DFT results

CuSn4 (space group Ccce), -1% biaxial strain in the (001) plane
functional: LDA
remark: doubtful
DOS near E_F (about ±0.2 eV): 0.395 states/eV per atom

θ-TaN (space group P-6m2), biaxially strained by +1% in the (0001) plane
functional: r2SCAN
DOS near E_F (about ±0.2 eV): 0.029 states/eV per atom
total energy per atom referenced to zero strain: 5.510 meV atom⁻¹
mean in-plane stress (negative in compression): 8.061 GPa

B2 TaRu (space group Pm-3m)
functional: WC
DOS near E_F (about ±0.2 eV): 1.493 states/eV per atom
mean carrier speed at the Fermi energy: 3.487 10⁵ m/s

9R Li (space group R-3m)
functional: AM05
DOS near E_F (about ±0.2 eV): 0.495 states/eV per atom
mean carrier speed at the Fermi energy: 7.683 10⁵ m/s

FeCo2Ni (space group P4/mmm), +1% (100) biaxial strain, out-of-plane dimension fixed
functional: revTPSS
DOS near E_F (about ±0.2 eV): 0.822 states/eV per atom
mean carrier speed at the Fermi energy: 3.420 10⁵ m/s
DOS spin polarization near E_F: -63.33 %
maximum atom-resolved spin moment: 2.671 Bohr magnetons

LiTiPt2 (space group Fm-3m)
functional: PBEsol
DOS near E_F (about ±0.2 eV): 0.668 states/eV per atom
mean carrier speed at the Fermi energy: 5.215 10⁵ m/s

shandite-type Rh3Pb2S2
functional: r2SCAN
DOS near E_F (about ±0.2 eV): 0.512 states/eV per atom

NiSbTe4 (space group P2/m), -0.8% biaxial strain in the (010) plane
functional: SCAN
DOS near E_F (about ±0.2 eV): 0.572 states/eV per atom

Sn2GeSi (space group Pmm2), +1.5% (100) biaxial strain, out-of-plane dimension fixed
functional: revPBE+D3(BJ)
DOS near E_F (about ±0.2 eV): 0.062 states/eV per atom

CsCl-type ZnLa (space group Pm-3m)
functional: PBEsol
DOS near E_F (about ±0.2 eV): 1.007 states/eV per atom
mean carrier speed at the Fermi energy: 4.403 10⁵ m/s
isotropic shear modulus μ (Hill approximation): 26.85 GPa
VRH Young's modulus: 68.87 GPa
elastic tensor component C11: 72.76 GPa
elastic tensor component C12: 42.79 GPa

LaMnSi2 (space group Cmcm), -3% (100) biaxial strain, out-of-plane dimension fixed
functional: AM05
DOS near E_F (about ±0.2 eV): 0.491 states/eV per atom
DOS spin polarization near E_F: -19.98 %
maximum atom-resolved spin moment: 1.767 Bohr magnetons
experiment: unstrained LaMnSi2 (Cmcm): ordered moment 2.07 μB (for Mn, 2 K, neutron powder diffraction)

FeS (space group P63/mmc)
functional: PBEsol
DOS near E_F (about ±0.2 eV): 0.994 states/eV per atom
mean carrier speed at the Fermi energy: 2.704 10⁵ m/s